Calculations on the lead copper oxide Pb$_2$CuO$_3$ [#72] with r²SCAN+rVV10 yield a formation energy per atom of -1.03 eV per atom.

Calculations on the iron silicide Fe$_2$Si$_3$ [#123] with r²SCAN+rVV10 yield an atomic volume of 11.3 Å3/atom.

With r2SCAN, we obtain for CsBaRuO4 [P4/nmm] a calculated E$_{gap}$ of 0.25 eV.

With HSE06, we obtain for CsKCd2F6 [P4/mmm] a formation energy per atom of -2.55 eV per atom.

With G₀W₀@r²SCAN, before the exciton, we obtain for triclinic B6Ba2O12Zn [P-1, No. 2] a calculated fundamental gap from G0W0 without electron–hole interaction of 7.28 eV.

With r2SCAN, we obtain for the cesium manganese cadmium arsenide CsMn$_3$CdAs$_3$ [#17] a max. atomic moment of 4.15 μB, a magnetic polarization J of 0.00 T and an E(lowest non-FM order) − E(FM) of -320 meV per magnetic atom.

With HSE06, we obtain for RbK2As [Fm-3m] a calculated E$_{gap}$ of 1.33 eV.

Calculations on intermetallic BaZnSn [#194] with r2SCAN yield an atomic volume of 31.7 Å3/atom. As measured, it has a volume of 31.37 Å³/atom (diffraction).

With r²SCAN+rVV10, we obtain for the cesium vanadium aluminum arsenide Cs$_2$VAl$_2$As$_4$ [#132] a formation energy per atom of -0.65 eV per atom.

With PBE, we obtain for the sodium tin iridium sulfide NaSn$_2$IrS$_6$ [#12] a total magnetic moment per atom of 0.00 μB per atom.

Calculations on the sodium barium arsenide NaBaAs [#189] with an optimally tuned hybrid (PBE-based) yield a tuned short-range exact-exchange admixture of 28.3 % and a quadratic spread of the Wannier function used to tune the functional of 4.04 Å².

With r2SCAN, we obtain for V$_2$NH [#141] a bulk modulus K of 262 GPa.

With r2SCAN, we obtain for NaCuMnS2 [P2/m] a formation energy per atom of -0.91 eV per atom.

With r²SCAN+U, we obtain for the lutetium manganese technetium oxide Lu$_2$MnTcO$_6$ [#14] an atomic volume of 11.6 Å3/atom.

Calculations on the chromium tantalum fluoride CrTaF$_7$ [#15] with r²SCAN+U yield a total magnetic moment per atom of 0.00 μB per atom.

Calculations on YIn(AsO4)2 [I-4m2] with r²SCANh yield a calculated minimum vertical gap between the valence and conduction bands of 4.37 eV, a calculated density of 5.33 g/cc and a decomposition energy ΔE$_d$ (compound minus competing phases) of 25 meV per atom.

Calculations on the thulium iridium germanide TmIrGe$_2$ [#71] with r2SCAN (remark: 4f levels left out) yield a calculated E$_{gap}$ of 0.00 eV.

Calculations on CuGa5S4 [I-4] with r2SCAN yield a calculated density of 4.34 g/cc, a decomposition energy ΔE$_d$ (compound minus competing phases) of 95 meV per atom and an atomization energy per atom of 3.54 eV per atom.

With PBE, we obtain for the molybdenum nickel boride MoNi$_3$B$_4$ [#176] a calculated density of 7.46 g/cc, a decomposition energy ΔE$_d$ (compound minus competing phases) of 25 meV per atom, an atomization energy per atom of 6.02 eV per atom and a Fermi-level density of states of 0.45 per eV per atom.

With r2SCAN, we obtain for NaV$_2$Se$_2$F [#107] a maximal altermagnetic spin-splitting energy of 0.43 eV, a mean altermagnetic band splitting of 0.121 eV and an energy of the lowest non-altermagnetic order relative to the lowest altermagnetic order of 0.1 meV per magnetic atom.

Calculations on ordered Rb$_{1.5}$Na$_{0.5}$WO$_4$ [#164] with r2SCAN yield a total magnetic moment per atom of 0.00 μB per atom.

Calculations on the francium potassium gold chloride FrKAu$_2$Cl$_6$ [#11] with HSEsol yield an atomic volume of 30.4 Å3/atom.

With r²SCAN+U, we obtain for the lithium vanadium oxide LiV$_4$O$_8$ [#119] an atomic volume of 10.8 Å3/atom.

With r²SCAN+U+rVV10, we obtain for MnV$_3$(OH)$_{12}$ [#7] (remark: the magnetic order is undecided) a total magnetic moment per atom of 0.36 μB per atom.